DFT results

Q: What does MEAM (force field) give for rock-salt niobium carbide (space group Fm-3m) (biaxially strained by -1.5% in the (111) plane)?
A: The lowest zone-centre optic mode frequency (negative when imaginary) is 513.7 cm⁻¹.

Q: What does SevenNet-l3i5 (machine-learned potential) give for O3 Pt1 Zn1 (space group Cmcm)?
A: The lowest zone-centre optic mode frequency (negative when imaginary) is -31.93 cm⁻¹.

Task: estimate the MEAM (force field) result for wurtzite AlN (space group P63mc) (+2.4% biaxial strain in the (11-20) plane, other dimensions held).
Answer: lowest zone-centre optic mode frequency (negative when imaginary) 185.2 cm⁻¹

Q: What does DFT-PBE give for Mg2 S1 Te1 (space group P3m1)?
A: The lowest zone-centre optic mode frequency (negative when imaginary) is 63.38 cm⁻¹.

Task: estimate the PET-OMAD-S (machine-learned potential) result for α-quartz SiO2 (space group P3221) (+2% biaxial strain in the (0001) plane).
Answer: lowest zone-centre optic mode frequency (negative when imaginary) 112.2 cm⁻¹

Task: estimate the DFT-PBE result for titanium dioxide (space group P3221).
Answer: lowest zone-centre optic mode frequency (negative when imaginary) 21.40 cm⁻¹, relative permittivity εr (electronic contribution, averaged over directions) 3.657, n_avg (long-wavelength limit, mean over directions) 1.912 and ne − no 0.036
When TiO2 (P42/mnm) is measured, the electronic permittivity is 6.34 (average over crystal directions). When TiO2 (anatase, I41/amd) is measured, the refractive index is 2.52 (powder, pigment). When TiO2 (rutile, P42/mnm) is measured, the size of the birefringence is 0.287 (at 589 nm).

Q: What does SevenNet-0 (machine-learned potential) give for S7 Sn3 Te1 Zr1 (space group R3m)?
A: The lowest zone-centre optic mode frequency (negative when imaginary) is 39.53 cm⁻¹.

Q: What does DFT-PBEsol give for Ga1 In1 P1 Sb1 (space group R3m)?
A: The lowest zone-centre optic mode frequency (negative when imaginary) is 46.67 cm⁻¹.

Task: estimate the DFT-r2SCAN result for Hf1 O4 Zr1 (space group P2/c).
Answer: lowest zone-centre optic mode frequency (negative when imaginary) 113.0 cm⁻¹

Q: What does PBE+D3(BJ) give for 1T-TiTe2 (space group P-3m1) (on the lattice of ZrTe2)?
A: The lowest zone-centre optic mode frequency (negative when imaginary) is 94.95 cm⁻¹.

Q: What does MACE-MPA-0 (machine-learned potential) give for calcite CaCO3 (space group R-3c)?
A: The lowest zone-centre optic mode frequency (negative when imaginary) is 109.9 cm⁻¹.

Task: estimate the GFN1-xTB (tight binding) result for Ge3 Si5 Sn2 (space group R3m).
Answer: lowest zone-centre optic mode frequency (negative when imaginary) 29.12 cm⁻¹

Q: What does PET-OMat-S (machine-learned potential) give for Fe3 Ni2 (space group Fmmm)?
A: The lowest zone-centre optic mode frequency (negative when imaginary) is 91.82 cm⁻¹.

Task: estimate the optB88-vdW result for a free-standing 2D crystal of hafnium silicon telluride (in-plane εxx = εyy = +1%).
Answer: lowest zone-centre optic mode frequency (negative when imaginary) 42.64 cm⁻¹

Q: What does DFT-PBEsol give for Ga1 Mg1 O4 Sc1 (space group R3m)?
A: The lowest zone-centre optic mode frequency (negative when imaginary) is 119.4 cm⁻¹, the relative permittivity εr (electronic contribution, averaged over directions) is 3.984, the n_avg (long-wavelength limit, mean over directions) is 1.996 and the ne − no is -0.079.

Q: What does rVV10 give for WMoSe2Te2 (space group P-6m2) (+2.25% uniaxial strain along [1-100])?
A: The lowest zone-centre optic mode frequency (negative when imaginary) is 20.98 cm⁻¹.

Q: What does DFT (LDA) give for lutetium fluoride (space group P-3m1)?
A: The lowest zone-centre optic mode frequency (negative when imaginary) is 128.0 cm⁻¹.

Task: estimate the DFT-PBE result for CoAgZn2 (space group P4/mmm).
Answer: lowest zone-centre optic mode frequency (negative when imaginary) 90.63 cm⁻¹

Q: What does DFT-PBEsol give for Al2 Cu1 (space group I4/mmm) (under 12 GPa pressure)?
A: The lowest zone-centre optic mode frequency (negative when imaginary) is 196.3 cm⁻¹.

Q: What does CHGNet 0.3.0 (machine-learned potential) give for zirconia (space group P42/nmc) (biaxially strained by +1.2% in the (001) plane)?
A: The lowest zone-centre optic mode frequency (negative when imaginary) is -124.3 cm⁻¹.

Task: estimate the DFT-r2SCAN result for alpha2-Ti3Ga (+1.5% strain along the [11-20] axis, no transverse cell relaxation).
Answer: lowest zone-centre optic mode frequency (negative when imaginary) 138.9 cm⁻¹

Task: estimate the DFT-PBE result for Al1 Co1 Cu1 (space group Pmmm).
Answer: lowest zone-centre optic mode frequency (negative when imaginary) 108.2 cm⁻¹

Q: What does DFT-PBEsol give for C2 I1 Sc3 (space group P-3m1)?
A: The lowest zone-centre optic mode frequency (negative when imaginary) is 72.34 cm⁻¹.

Q: What does SevenNet-0 (machine-learned potential) give for Hf1 O6 Sr2 Ti1 (space group P4mm)?
A: The lowest zone-centre optic mode frequency (negative when imaginary) is -199.8 cm⁻¹.